Computed values

| Crystal | Space group | System | experiment | Theory | Theoretical band gap [eV] |
|---|---|---|---|---|---|
| ordered Hf₀.₂₅Ti₀.₇₅O₂ | P4̄2m, no. 111 | - | - | HSE06 | 4.14 |
| delafossite CuInO₂ | - | uniaxial [0001] strain of -3%, laterally clamped | - | HSE06 | 1.79 |
| ordered Sr₀.₅Ca₀.₅RuO₃ | Imm2, no. 44 | - | - | r2SCAN+rVV10 | 0.00 |
| Br1 N1 Nb1 | Pmn2₁, no. 31 | - | - | r²SCAN | 0.00 |
| S2 Sn1 | Fd3̄m, no. 227 | - | S2 Sn1 (berndtite, P-3m1): band gap = 2.1 eV | PBE+D3 | 1.02 |
| Co2 Ni1 Ru1 | Pmm2, no. 25 | - | - | PBE | 0.00 |
| ordered Hf₀.₂₅Zr₀.₃₇₅Ti₀.₃₇₅N | P2/m, no. 10 | - | - | PW91 | 0.00 |
| ordered CdSe₀.₅Te₀.₅ | P3m1, no. 156 | +2.25% biaxial strain in (0001), no Poisson relaxation | - | LDA | 0.00 |
| nitratine (NaNO3) | R-3c | -1% biaxial strain in the (0001) plane | - | HSE03 | 4.67 |
| Hg1 Pb2 S2 Te1 | P3m1, no. 156 | - | - | PBE+D3(BJ) | 0.00 |
| NaCl-type LiH | - | - | - | optB88-vdW | 3.35 |
| CuBrI | P-4m2 | - | - | PBE+D3(BJ) | 0.00 |
| ordered Cd₀.₅Zn₀.₅S₀.₅Se₀.₅ | R3m, no. 160 | - | Cd0.5Zn0.5S0.5Se0.5 (wurtzite, P63mc): band gap = 2.43 eV (film, 300 K, optical transmission) | PBEsol | 0.57 |
| Mn6GaSn | P-6m2 | spins ferromagnetic | - | LDA | 0.00 |
| Ta2MoCo9 | R-3m | -1.6% uniaxial strain along [0001] | - | r²SCAN | 0.00 |
| CdZn2S3 | P3m1 | - | - | HSE06@PBE | 2.56 |
| In3 P1 Sb2 | Imm2, no. 44 | - | - | revPBE | 0.00 |
| Sn2SSe3 | P-3m1 | +0.5% biaxial strain in the (0001) plane | - | HSE06@PBE | 1.32 |
| ordered Ge₀.₂Si₀.₈C | R3m, no. 160 | -1.5% biaxial strain parallel to (0001) | - | GFN1-xTB (tight binding) | 2.10 |
| hexagonal ZnS | - | -1.2% biaxial strain parallel to (0001) | unstrained ZnS (2H, P63mc): band gap = 3.91 eV (2 K, gap at Gamma) | HSE06@PBE | 3.24 |
| ordered BaTi₀.₅Zr₀.₅O₃ | P4/mmm, no. 123 | - | BaTi0.5Zr0.5O3 (alloy, Pm-3m): band gap = 3.3 eV (diffuse reflectance) | LAK | 2.87 |
| Au4 Ge1 P4 Pb1 | Amm2, no. 38 | +2.25% biaxial strain parallel to (010) | - | PBE | 0.00 |
| Ni1 O1 | P4₂/mmc, no. 131 | under uniaxial strain of -2% in the [100] direction | unstrained Ni1 O1 (phase not stated): band gap = 3.7 eV (from high-temperature measurements, conductivity and photoconductivity) | r²SCAN | 0.00 |
| Ca1 Mn1 Si1 | P4/nmm, no. 129 | under uniaxial strain of -0.75% in the [001] direction | - | LDA | 0.00 |
| B12 Pb1 Sn1 | P4/mmm, no. 123 | - | - | HSE06@PBE | 1.35 |
| B2 RuAl | - | in the unit cell of RuGa | unstrained RuAl (Pm-3m): band gap = 0 eV (metallic, no gap) | LAK | 0.00 |
| O4 Si1 Ti1 | P4̄2₁m, no. 113 | - | - | PBEsol | 1.56 |
| Cl3 Cr1 | - | two-dimensional structure, biaxially strained in plane by +1.5% | - | HSE06 | 3.82 |
| ordered Mg₀.₅Zn₀.₅GeO₃ | Pmc2₁, no. 26 | - | - | PBE | 2.22 |
| Ni1 P1 S3 | C2/m, no. 12 | +3% biaxial strain in (001), no Poisson relaxation | unstrained Ni1 P1 S3 (monoclinic layered, C2/m): band gap = 1.8 eV (single crystal, spectroscopic ellipsometry) | PBE+D3(BJ) | 0.51 |
| ordered In₀.₂₅Ga₀.₇₅Se | P3m1, no. 156 | - | - | GW (G0W0@PBEsol) | 1.25 |
| ordered CaTe₀.₅Se₀.₅ | P4mm, no. 99 | P4mm ordering, 50% unlike pairs | - | PBE+D3(BJ) | 1.62 |